Fe4O(PO4)2 (P21/c): calculated and measured properties

Volume: calculated: r2SCAN+U 11.27 Å³/atom | lab: 11.23 Å³/atom (diffraction)